Formula  Space group  System  observed  Functional  Average volume per atom [Å³/atom]
AlB₄NP₄  R3m  pressure: 20 GPa  -  r²SCAN  10.5
MoAs₂  Cmc2₁  pressure: 12 GPa  MoAs2 (C2) at ambient pressure: volume 16.77 Å³/atom (diffraction)  r²SCAN  16.0
Co₃Pd₅  P4/mmm  (001)-plane biaxial strain: -1.5%  -  MEAM (force field)  13.2
CaCuAsF  P4/nmm  uniaxial [100] strain of +1%  -  r²SCAN  16.4
Ca₂Nb₂SnGe  Cmcm  uniaxial [010] strain of +0.5%  -  r²SCAN  23.6
C₅H₆N₄O  P2₁  -  volume 9.37 Å³/atom (295 K, diffraction)  HSE06+D3  9.0
ZnSnGePAs  P1  -  -  LDA  20.9
TaMoN₂  P3̄m1  -  -  r²SCAN  10.4